Calculated properties

Measurements on CdF2 (Fm-3m) find a smallest direct gap of 8.4 eV. GW (G0W0 from PBE) gives fluorite CdF2 [Fm-3m] a calculated lowest direct bandgap of 6.192 eV.